First-principles data

LDA run on NbSe2 [P63/mmc], sheet, 4 layers finished: work function = 5.83 eV [measured: NbSe2 (P63/mmc): work function = 5.9 eV]